Simulation summary

Calculations on Hf2TiO6 (I4/mmm, #139) (at 16 GPa) with PBEsol yield a volume strain εV of -5.256 %. With PBE, we obtain for Fe7Co (C2/m, #12) (+3% uniaxial strain along [001], other dimensions held) (remark: doubtful) an energy difference ΔE with respect to the unstrained lattice of 7.885 meV/atom. Calculations on Ti2W5 (Fmmm) (+1% uniaxial strain along [100]) with PBEsol yield a DOS within ~0.2 eV of EF of 0.849 states/eV per atom, an energy difference ΔE with respect to the unstrained lattice of 1.565 meV/atom and a longitudinal stress in uniaxial tension (+) or compression (−) of 3.139 GPa. With LDA, we obtain for LiBiV4O12 (P-1, #2) (at 10 GPa) a theoretical band-gap energy of 1.22 eV. With PBE, we obtain for MnSnNSb (P3m1, #156) a mean Fermi velocity ⟨vF⟩ of 3.659 10⁵ m/s and a max. atomic spin moment ms of 2.958 μB. Calculations on CdZnIn4O8 (F-43m) with vdW-DF-cx (remark: doubtful: it includes the strain energy of another functional's geometry) yield a formation energy from the elements of -1.62 eV/atom. With SevenNet-l3i5 (machine-learned potential), we obtain for CoNi2O4 spinel (Fd-3m, #227) a volume of 10.7 Å³ per atom. With PBEsol, we obtain for Li4TeSeO8 (Amm2) (+3% biaxial strain in the (001) plane) an energy difference ΔE with respect to the unstrained lattice of 3.984 meV/atom and a half-trace of the in-plane stress tensor (compression negative) of 2.092 GPa. Calculations on Mg3Si2GeN6 (P31m, #157) with HSE06 yield a theoretical minimum vertical band gap of 2.281 eV. Calculations on ScBiAl2O6 (P4/mmm, #123) with LDA yield a formation energy from the elements of -2.87 eV/atom. With PET-MAD-S 1.6+D3(BJ) (machine-learned potential), we obtain for trigonal Se (P3221, #154) (+6.75% shear strain between [1-100] and [0001]) (remark: doubtful: it relaxed to a cell whose proportions differ from the given one's by over 8%) an energy difference ΔE with respect to the unstrained lattice of 5.607 meV/atom and a shear stress τ of 0.924 GPa. Calculations on PbSrHf2O6 (Amm2, #38) with LDA yield a volume of 13.6 Å³ per atom. Calculations on W2MoReS8 (P3m1, #156) (-2.4% biaxial strain in the (0001) plane, other dimensions held) with PBE+D3(BJ) yield a DOS within ~0.4 eV of EF of 0.220 states/eV per atom, an energy difference ΔE with respect to the unstrained lattice of 15.29 meV/atom and a half-trace of the in-plane stress tensor (compression negative) of -6.334 GPa. With r2SCAN, we obtain for BaAlBO3F2 (P-62c) (-0.75% uniaxial strain along [0001]) a length of lattice vector a of 4.894 angstrom, a c of 9.276 angstrom, a density of 4.506 g/cm3, an average nearest-neighbor distance ⟨dNN⟩ of 1.728 angstrom, a distance from oxygen to the closest atom in its first coordination shell of 1.374 angstrom and a longest O–neighbour distance in the first coordination sphere of 1.374 angstrom. As measured, unstrained BaAlBO3F2 (P-62c) has a = 4.888, c = 9.403 Å (single crystal, 296 K, single-crystal X-ray diffraction). Calculations on Ga2AlP3 (I-4m2, #119) with r2SCAN yield a density of 3.525 g/cm3, an average nearest-neighbor distance ⟨dNN⟩ of 2.364 angstrom, a length of lattice vector a of 3.863 angstrom, a c of 16.37 angstrom and a mean distance d_avg of the 4 nearest atoms from the P site of 2.365 angstrom. Calculations on Cu2AgIn (F-43m, #216) with vdW-DF-C09 (remark: without LO-TO splitting) yield a top zone-centre optical mode of 192 1/cm. With HSE06, we obtain for a two-dimensional structure of Ge2MoCrSe6 (remark: not the ground state) a total magnetic moment per atom of 0.60 μB per atom. With PBE, we obtain for NbRh (Pmma, #51) (+1.5% shear strain between [010] and [100]) a DOS within ~0.2 eV of EF of 1.026 states/eV per atom and a mean Fermi velocity ⟨vF⟩ of 3.970 10⁵ m/s. With PBE, we obtain for In4AlP5 (Imm2) (-2.4% biaxial strain in the (100) plane) a length of lattice vector a of 4.213 angstrom, a unit-cell parameter b of 20.23 angstrom, a c of 5.716 angstrom, a density of 4.371 g/cm3, an average nearest-neighbor distance ⟨dNN⟩ of 2.466 angstrom and a distance from indium to the closest atom in its first coordination shell of 2.529 angstrom. Calculations on AlSb (F-43m) (+1% biaxial strain in the (001) plane) with HSE06@PBE yield a theoretical minimum vertical band gap of 1.978 eV. When unstrained AlSb (F-43m) is measured, the smallest direct gap is 2.3 eV. With PBEsol, we obtain for KCu3MnS4 (P-43m, #215) (-0.75% biaxial strain in the (001) plane) a DOS within ~0.2 eV of EF of 0.576 states/eV per atom, an electron spin polarization in an energy window around EF of 100 %, a max. atomic spin moment ms of 2.562 μB, an energy difference ΔE with respect to the unstrained lattice of 0.187 meV/atom and a half-trace of the in-plane stress tensor (compression negative) of -0.183 GPa. With r2SCAN+D3(BJ), we obtain for HfZrSi2O8 (C2/m) (remark: doubtful: it includes the strain energy of another functional's geometry) a formation energy from the elements of -3.16 eV/atom. Calculations on BaCoF4 (Cmc21) with PBEsol yield a theoretical band-gap energy of 0.17 eV. Calculations on Pt2Pd3Ge2Si3 (P3m1, #156) (at 5 GPa) with LDA yield a DOS within ~0.2 eV of EF of 0.397 states/eV per atom. With PBEsol, we obtain for ScBiFe2O6 (R3, #146) a volume of 10.9 Å³ per atom. With PET-OMat-S (machine-learned potential), we obtain for InGa2Al2N5 (Cm) a volume of 12.0 Å³ per atom. Calculations on RuNiAl2 (Fm-3m, #225) with r2SCAN yield a volume of 12.5 Å³ per atom. Calculations on CoAg (P3m1, #156) with revTPSS yield a total magnetic moment per atom of 0.85 μB per atom. Calculations on MoSeTe (R3m, #160) (+2.4% biaxial strain in the (0001) plane) with HSE06@PBE yield a theoretical minimum vertical band gap of 1.700 eV. With PBE, we obtain for La4Sb3 (I-43d, #220) (-0.8% uniaxial strain along [111]) a DOS within ~0.4 eV of EF of 0.954 states/eV per atom, an energy difference ΔE with respect to the unstrained lattice of 0.385 meV/atom and a longitudinal stress in uniaxial tension (+) or compression (−) of -0.473 GPa. Calculations on ZrTa7C8 (I4/mmm, #139) with MACE-MPA-0 (machine-learned potential) yield a bulk modulus B0 of 368 GPa. Calculations on ordered GaTe0.5Se0.5 (P-6m2, #187) (at 2 GPa) with PBE+D3(BJ) yield a volume of 25.7 Å³ per atom.